Computed values

DFT-PBE run on FeCo [Cmmm, no. 65], (100) surface, 8.5 Å thick layer finished: surface formation energy = 2.55 J m-2
PBE+D3(BJ) run on ZrHf2S6 [C2/m, no. 12], 2D sheet, thickness 1 layer finished: ionization potential (IP) = 6.35 eV
PBE+D3(BJ) run on Sn4S3Se5 [Pm], sheet, 2 layers (remark: doubtful) finished: E_vac − E_CBM = 5.19 eV
rev-vdW-DF2 run on massicot (PbO) finished: computed smallest direct gap = 2.270 eV; vs measured: PbO (P4/nmm): smallest direct gap = 2.84 eV (300 K, optical absorption)